First-principles data

At the DFT (PBEsol) level, trimanganese silicide (Mn3Si) in P6_3/mmc (remark: not the ground state; without LO-TO splitting) shows a highest Γ-point phonon frequency of 387 cm⁻¹.
According to MACE-MPA-0 (machine-learned potential), MnAl2GeO6 in R3 (remark: without LO-TO splitting) has a highest Γ-point phonon frequency of 691 cm⁻¹.
As measured, unstrained Li3PO4 (Pnma) has a highest zone-centre phonon of 1153 cm⁻¹ (powder, infrared absorption). At the DFT (PBEsol) level, lithium phosphate (Li3PO4) in Pnma (+3% equibiaxial strain in (010), other strain components zero) (remark: without LO-TO splitting) shows a highest Γ-point phonon frequency of 1098 cm⁻¹.
According to MACE-MPA-0 (machine-learned potential), K2SrO2 in P-3m1 (remark: without LO-TO splitting) has a highest Γ-point phonon frequency of 341 cm⁻¹.
At the PET-MAD-S 1.6 (machine-learned potential) level, LaAg2Cd2 in I4/mmm (remark: without LO-TO splitting) shows a highest Γ-point phonon frequency of 170 cm⁻¹.
At the PET-OMat-S (machine-learned potential) level, Hf2Fe2RhPdAl2 in P-4m2 (remark: without LO-TO splitting) shows a highest Γ-point phonon frequency of 314 cm⁻¹.
According to MACE-MPA-0 (machine-learned potential), Y3RhZn2 in P4/mmm (remark: without LO-TO splitting) has a highest Γ-point phonon frequency of 152 cm⁻¹.
At the DFT (PBEsol) level, Ta2CoCu in I4/mmm (remark: without LO-TO splitting) shows a highest Γ-point phonon frequency of 239 cm⁻¹.
At the rev-vdW-DF2 level, Sn2As2Se5 in P-3m1 (remark: without LO-TO splitting) shows a highest Γ-point phonon frequency of 208 cm⁻¹.
According to DFT (PBEsol), Li2Tl2SiS6 in Cc (remark: without LO-TO splitting) has a highest Γ-point phonon frequency of 556 cm⁻¹.
At the SevenNet-l3i5 (machine-learned potential) level, Ba3Fe2GeO9 in P-3m1 (remark: without LO-TO splitting) shows a highest Γ-point phonon frequency of 533 cm⁻¹.
At the DFT (PBEsol) level, Hf4Zn2Ga5 in P2/m (remark: without LO-TO splitting) shows a highest Γ-point phonon frequency of 246 cm⁻¹.